Computed values

compound  space group  system  theory  remark  result  experiment
USSe  #62  -  MVS  doubtful: the run may have ended in a false, metastable or unconverged electronic or spin state  magnetic moment 0.7 μB per atom  saturation moment per atom 0.3633 μB (2 K, SQUID magnetometry)
LaSiO  #166  -  MS1  -  electron effective mass 0.36 electron masses  -
α-elemental nitrogen  #205  applied [001]–[110] shear of +1.5%  HSE06+D3(BJ)  -  electron effective mass 1.55 electron masses  -
ecandrewsite (zinc metatitanate)  -  +3% (0001) biaxial strain  MACE-MPA-0 (machine-learned potential)  -  energy relative to the unstrained cell 21.80 meV/atom; mean in-plane stress, positive in tension 10.60 GPa  -